DFT results

[PET-OMat-S (machine-learned potential)] YCo (P63/mmc): average volume per atom = 21 Å3/atom
[r²SCAN] tetragonal Al₃Au₄La (P4/mmm): average volume per atom = 20 Å3/atom
[GGA-PBEsol] trigonal Mg₂O₃Zn (P-3m1): average volume per atom = 9 Å3/atom
[EAM (force field)] tetragonal Co₂Ta (I4₁/amd): average volume per atom = 13 Å3/atom; vs expt.: Co2Ta (Fd-3m): volume 12.59 Å³/atom (diffraction)
[MACE-MPA-0 (machine-learned potential)] HgMn6Se7 (I-4m2): average volume per atom = 27 Å3/atom
[GGA-PBEsol] tetragonal F₂Sn (P4/nmm): average volume per atom = 15 Å3/atom; vs expt.: F2Sn (P212121): volume 18.11 Å³/atom (diffraction)
[HISS] cubic BaO₃Ti (Pm-3m): average volume per atom = 12 Å3/atom; vs expt.: volume 12.86 Å³/atom (diffraction)
[GGA-PBEsol] monoclinic NbSe₄Y (C2/c), under biaxial strain of +0.75% in the (100) plane: average volume per atom = 24 Å3/atom
[rVV10] C10H5ClF2P2OS (P-1): average volume per atom = 13 Å3/atom
[PET-OMat-S+D3(BJ) (machine-learned potential)] tetragonal C₂CsCu (P4₂/mmc): average volume per atom = 27 Å3/atom
[MACE-MPA-0 (machine-learned potential)] Ca4TiN4 (P-1), -2% uniaxial strain along [001]: average volume per atom = 16 Å3/atom; vs expt.: unstrained Ca4TiN4 (P-1): volume 15.77 Å³/atom (diffraction)
[HSE] monoclinic CsI₂KO₁₂Ti₂ (C2), under biaxial strain of +0.8% in the (001) plane: average volume per atom = 17 Å3/atom
[SevenNet-0 (machine-learned potential)] rhombohedral AlMnO₃ (R-3) (remark: not the ground state): average volume per atom = 10 Å3/atom
[PET-OMat-S (machine-learned potential)] cubic FeIr₃ (Pm-3m), [001] axis strained uniaxially by +1.6%: average volume per atom = 14 Å3/atom
[r²SCAN] rhombohedral FeO₆Sc₂V (R3): average volume per atom = 11 Å3/atom
[SG4] ZnTe (P6422), -3% biaxial strain in the (10-10) plane: average volume per atom = 24 Å3/atom; vs expt.: unstrained ZnTe (F-43m): volume 28.08 Å³/atom (diffraction)
[GGA-PBEsol] tetragonal IrNiSi (P4/nmm): average volume per atom = 12 Å3/atom
[OFR2] rock-salt NpP: average volume per atom = 22 Å3/atom
[GGA-PBEsol] rhombohedral Nb₃V₄ (R-3m): average volume per atom = 15 Å3/atom
[GGA-PBEsol] NaBiS2 (I41/amd), -0.5% uniaxial strain along [110]: average volume per atom = 23 Å3/atom
[MACE-MPA-0 (machine-learned potential)] hexagonal AgFeS₂ (P6₃/mmc): average volume per atom = 17 Å3/atom; vs expt.: AgFeS2 (I-42d): volume 20.62 Å³/atom (diffraction)
[HSE] trigonal CTi₂ (P-3m1): average volume per atom = 13 Å3/atom
[PET-OMat-S (machine-learned potential)] Ti2Nb2NiAl7 (Imm2): average volume per atom = 16 Å3/atom
[r²SCAN] orthorhombic Ni₇Ti₂ (Fmmm): average volume per atom = 12 Å3/atom